Simulation summary

* Ni5PdAl2 (P4/mmm): DFT (r2SCAN) formation energy -0.44 eV/atom
* Na3Mo8N12 (C2/m, no. 12): DFT (r2SCAN) maximum local moment m_max 0.81 μB, magnetisation μ_0M 0.00 T, spin polarization ratio at the Fermi energy (absolute value) 0.00 %, ferromagnetic stabilization energy relative to the lowest competing magnetic order -48 meV per magnetic atom
* Zr3Ta2N6 (R-3m): DFT (r2SCAN) formation energy -1.37 eV/atom
* Co2Ni5In (I4/mmm, no. 139): DFT (r2SCAN) mass density 9.36 g/cm^3, energy above the convex hull of competing phases 64 meV per atom, atomization energy per atom 4.39 eV/atom, electronic density of states at the Fermi level N(E_F) 0.68 per eV per atom
* Na4CaSc(PO4)3 (11-23) (R3c, no. 161): DFT (r2SCAN) (remark: perhaps lowered by a distortion) specific surface energy 0.70 J m-2
* CoNiSi2 (10-2) (P2_1, no. 4), treated as non-magnetic: DFT (r2SCAN) E_vac − E_F 4.84 eV
* RbTl2BiSe3 (P2_13, no. 198): r2SCAN+rVV10 rigidity modulus 9 GPa, elastic modulus (E) 23 GPa
* Hf2PbB3 (P-6m2, no. 187): DFT (r2SCAN) formation energy -0.78 eV/atom
* TaWPt2 (P4/mmm, no. 123): DFT (r2SCAN) mass density 20.00 g/cm^3, atomization energy per atom 7.25 eV/atom, electronic density of states at the Fermi level N(E_F) 0.682 per eV per atom
* LiMg4CrF12 (P2_12_12, no. 18): DFT (r2SCAN) (remark: the magnetic order is undecided) net magnetic moment μ 0.17 μ_B/atom
* Cu2GaAlTe4 (I-4, no. 82): hybrid DFT (HSE06) computed smallest direct gap 1.70 eV, computed E_gap with SO coupling 1.36 eV; vs experiment: Cu2GaAlTe4 (alloy, I-42d): band gap = 1.45 eV (nanostructure), band gap = 1.65 eV (film, optical absorption)
* Ba3TiO5 (P4/ncc): hybrid DFT (HSE06) computed smallest direct gap 4.34 eV
* strontium digermanide (SrGe2) (I4_1/amd, no. 141): DFT (r2SCAN) mean atomic volume 25.4 A^3/atom; vs experiment: SrGe2 (P-3m1): volume = 25.11 Å³/atom (diffraction)
* CsCdSb (P4/nmm, no. 129), elements: metals: r2SCAN+rVV10 minimum site-exchange energy of two unlike atoms 2.73 eV
* K3Bi2V3O12 (C2/c): hybrid DFT (HSE06) computed E_gap 4.15 eV
* Cs2Hf9N12 (P21/c): r2SCAN+rVV10 mass density 9.96 g/cm^3, energy above the convex hull of competing phases 8 meV per atom, atomization energy per atom 6.96 eV/atom, electronic density of states at the Fermi level N(E_F) 0.16 per eV per atom
* GaThTe3 (R-3): r2SCAN+rVV10 net magnetic moment μ 0.00 μ_B/atom
* YBiO4 (P21/c): HSE06+D3 computed smallest direct gap 2.66 eV, computed E_gap with SO coupling 2.62 eV, mass density 7.74 g/cm^3, energy above the convex hull of competing phases 9 meV per atom
* CaSnTe2 (R-3m, no. 166): the study of doping limits (r2SCAN+rVV10, against HSE06's band edges) p-type pinning energy relative to the VBM -0.72 eV, E_CBM − E_pin for n-type doping 1.14 eV
* TaMoO4 (P2/c): hybrid DFT (HSE06) formation energy -2.43 eV/atom
* Sr3NiCu2 (Cmcm): DFT (PBEsol) rigidity modulus 18 GPa, elastic modulus (E) 45 GPa
* Si2OSe3 (P-4n2, no. 118): DFT (r2SCAN) net magnetic moment μ 0.00 μ_B/atom
* Pd2HfGa (10-16) (P6_3/mmc, no. 194): DFT (PBEsol) E_vac − E_F 3.95 eV
* Pa4Re7Ge6 (111) (Im-3m, no. 229): RPBE ΔE_N (RPBE) -1.38 eV
* zinc orthoarsenite (Zn3As2O6) (Pbam, no. 55): DFT (PBEsol) mass density 4.25 g/cm^3, energy above the convex hull of competing phases -21 meV per atom; vs experiment: density = 4.27 g/cm³ (reinerite, specific gravity)
* SrAu2SnSe4 (I222, no. 23): rev-vdW-DF2 formation energy -0.64 eV/atom
* Sc14Se6S15 (P2_1/m, no. 11): r2SCAN+rVV10 net magnetic moment μ 0.00 μ_B/atom
* Sr2Mg12Mn4Rh9Pd8 (R3m): r2SCAN+rVV10 mean atomic volume 16.3 A^3/atom
* (CO2)(TeF6)2 (20-1) (C2/m, no. 12): r2SCAN+rVV10 specific surface energy 0.13 J m-2
* MgSnI4 (P-3m1): DFT (r2SCAN) B_0 10 GPa
* YHf2Ir2 (103) (I4/mmm, no. 139): DFT (r2SCAN) E_vac − E_F 3.35 eV
* BeAlCrO4 (P4_122, no. 91): DFT (r2SCAN) computed E_gap 3.60 eV